{"compound": "sodium yttrium fluoride (NaYF4)", "space_group": "R-3m", "system": "Ti_Y center, 1 in every 4 substituted", "method": "GGA-PBE", "remark": "doubtful", "unit-cell parameter c [angstrom]": 18.95, "relative change in volume per atom [%]": -4.038}
{"compound": "Bi3As5 (bismuth arsenide)", "space_group": "R3m", "method": "GGA-PBE", "remark": "doubtful: differences from other cells or methods may come from unequal k-meshes, smearings or other settings", "unit-cell parameter c [angstrom]": 11.22}
{"compound": "lead titanate (PbTiO3)", "space_group": "R3m", "method": "GGA-PBEsol", "remark": "doubtful", "unit-cell parameter c [angstrom]": 6.897}
{"compound": "WTeO6", "space_group": "P21", "method": "GGA-PBEsol", "remark": "doubtful", "unit-cell parameter c [angstrom]": 7.408}
{"compound": "CdZnTe2 (cadmium zinc telluride)", "space_group": "P-4m2", "system": "Bi_Te center, 25% Bi-doped", "method": "GGA-PBEsol", "unit-cell parameter c [angstrom]": 6.568, "average nearest-neighbor distance at the 4-coordinate dopant site [angstrom]": 2.755, "relative change in volume per atom [%]": 0.964}
{"compound": "tantalum phosphide (TaP)", "space_group": "I4_1md", "lab value": "a = 3.318, c = 11.339 Å (295 K, powder X-ray diffraction)", "method": "r²SCAN", "remark": "doubtful: the k-mesh, or the interpolation on it, may be too coarse", "unit-cell parameter c [angstrom]": 11.45}
{"compound": "As3BIn2", "space_group": "P3m1", "system": "Ge_B center, 1 in every 4, with +3% equibiaxial strain parallel to (0001) in the ordered crystal's frame", "method": "GGA-PBE", "remark": "doubtful: the cells may differ in a second way, such as a distortion that only some of them made, so their differences needn't come from the stated change", "unit-cell parameter c [angstrom]": 10.06, "average distance from the dopant site to its nearest neighbor [angstrom]": 2.466, "relative change in volume per atom [%]": 0.651}
{"compound": "HgZnTe2 (mercury zinc telluride)", "space_group": "P-4m2", "system": "Bi_Te center, 25% Bi-doped", "method": "GGA-PBEsol", "unit-cell parameter c [angstrom]": 6.572, "average nearest-neighbor distance at the 4-coordinate dopant site [angstrom]": 2.757, "relative change in volume per atom [%]": 1.106}
{"compound": "alpha-quartz silica", "space_group": "P3_221", "system": "N_O center, 16.7% N-doped", "method": "GGA-PBEsol", "unit-cell parameter c [angstrom]": 5.476, "average nearest-neighbor distance at the 2-coordinate dopant site [angstrom]": 1.704, "relative change in volume per atom [%]": 2.353}
{"compound": "Ga7Te10 (gallium telluride)", "space_group": "R32", "system": "Si_Ga center (site 1 of 3), 1 in every 14 substituted", "method": "GGA-PBE", "unit-cell parameter c [angstrom]": 18.15, "average nearest-neighbor distance at the 4-coordinate dopant site [angstrom]": 2.597, "relative change in volume per atom [%]": -0.199}
{"compound": "Cl2CsO6Rb", "space_group": "R3m", "method": "GGA-PBE", "remark": "doubtful", "unit-cell parameter c [angstrom]": 18.68}
{"compound": "Li3Cl2I", "space_group": "I4/mmm", "method": "r²SCAN", "remark": "doubtful", "unit-cell parameter c [angstrom]": 16.05, "average distance from each atom to its closest neighbor [angstrom]": 2.508, "shortest nearest-neighbor distance [angstrom]": 2.380}
{"compound": "α-gallium fluoride", "system": "S_F center, 16.7% S-doped", "method": "GGA-PBEsol", "unit-cell parameter c [angstrom]": 13.63, "average nearest-neighbor distance at the 2-coordinate dopant site [angstrom]": 2.311, "relative change in volume per atom [%]": 14.91}
{"compound": "delafossite CoO2Pt", "lab value": "a = 2.82, c = 17.8 Å (delafossite)", "method": "GGA-PBEsol", "remark": "doubtful", "unit-cell parameter c [angstrom]": 17.73}
{"compound": "Tl2CrMnCl6 (thallium chromium manganese chloride)", "space_group": "P4/mmm", "system": "O_Cl center (next to 2 Cr), 8.33% O-doped", "method": "GGA-PBE", "unit-cell parameter c [angstrom]": 10.01, "average nearest-neighbor distance at the 2-coordinate dopant site [angstrom]": 1.848, "relative change in volume per atom [%]": -3.906}
{"compound": "Ga2STe", "space_group": "P-6m2", "system": "Zn_Ga center (next to 1 Ga and 3 Te), doped with 6.25% zinc, biaxially strained by +1.5% in the ordered crystal's own (0001) plane", "method": "PBE+D3(BJ)", "remark": "doubtful", "unit-cell parameter c [angstrom]": 15.76}
{"compound": "ScPb2NbO6 (scandium lead niobium oxide)", "space_group": "Pmm2", "method": "GGA-PBE", "remark": "doubtful", "unit-cell parameter c [angstrom]": 4.485}